DFT results

- Co3Hf2Zr (P4/mmm, No. 123): LDA (remark: doubtful) bulk modulus B 186 GPa
- Ni (Pm-3n, No. 223): r2SCAN-L density of states N(E) averaged over approximately E_F ± 0.2 eV 2.033 states/eV per atom, spin polarisation near the Fermi level -83.69 %, largest local magnetic moment (spin contribution) 0.651 Bohr magnetons [expt.: Ni (Fm-3m): ordered moment 0.6 μB (for Ni, reduced to saturation at 0 K)]
- Mg2Se4Sn (Cmc2_1, No. 36): MVS average electron effective mass 0.41 m₀
- VMo8 (I4/mmm): LDA V/N 15 Å3/atom